{"formula": "orthorhombic Ti2PdAu", "sg": "Pmm2, #25", "xc": "LAK", "atomic volume [A^3/atom]": 16.7}
{"formula": "hexagonal ScSb", "sg": "P6_3/mmc, #194", "xc": "AM05", "atomic volume [A^3/atom]": 30.8, "experiment": "ScSb (Fm-3m): volume 25.14 Å³/atom (diffraction)"}
{"formula": "fcc Ca", "sg": "Fm-3m", "xc": "r²SCAN", "atomic volume [A^3/atom]": 43.1, "experiment": "volume 43.63 Å³/atom (299 K, diffraction)"}
{"formula": "orthorhombic BaSrVO4", "sg": "Pna2_1, #33", "xc": "PBE+U", "atomic volume [A^3/atom]": 16.3}
{"formula": "orthorhombic Pt4GeSi3", "sg": "Pmc2_1, #26", "xc": "SevenNet-0 (machine-learned potential)", "atomic volume [A^3/atom]": 16.0}
{"formula": "wurtzite GaAs", "case": "at 2 GPa", "xc": "PBEsol", "atomic volume [A^3/atom]": 22.0, "experiment": "GaAs (F-43m) at ambient pressure: volume 22.59 Å³/atom (diffraction)"}
{"formula": "hexagonal NaLaCu10", "sg": "P6/mmm, #191", "xc": "PET-OMat-S (machine-learned potential)", "atomic volume [A^3/atom]": 15.2}
{"formula": "tetragonal K3TaO8", "sg": "I-42m, #121", "xc": "PBEsol", "atomic volume [A^3/atom]": 14.9}